crystal & space group & system & method & remark & result & lab value \\
\hline
ε-niobium(III) nitride & - & - & r²SCAN, from the Fermi surface & - & mean intraband plasma frequency 4.21 eV & NbN (Fm-3m): plasma energy = 7.17 eV (film, 295 K, Drude-Lorentz fit to published optical spectra) \\
Cu3Ge2Sb & P6_3/mmc, #194 & - & r²SCAN & - & net magnetic moment μ 0.00 μB per atom & - \\
C40 NbSi2 & P6222 & gap: HSE06, wavelength: 365, period: 100, width: 30, height: 200 & Meep, on r²SCAN & a lower bound & extinction ratio of the wire-grid polariser at a wavelength of 365 nm 67.0 dB & - \\
LaTa3O6 & P63/mcm & - & HSE06 & - & electronic dielectric constant 7.23; lowest zone-centre optical mode frequency 48 cm^-1; highest Γ-point phonon frequency including LO–TO splitting 696 cm^-1 & - \\
Hf2Fe3Co & P6_3/mmc, #194 & - & r²SCAN & - & net magnetic moment μ 1.21 μB per atom & - \\
tellurium(VI) oxide & R-3c, #167 & - & r²SCAN & - & K0 112 GPa & - \\
Sr2PaP3 & C2/c, #15 & - & r²SCAN+rVV10 & - & net magnetic moment μ 0.00 μB per atom & - \\
θ-TaN & P-6m2 & - & r²SCAN & - & K0 361 GPa & bulk modulus = 351 GPa (powder, in situ high-pressure X-ray diffraction) \\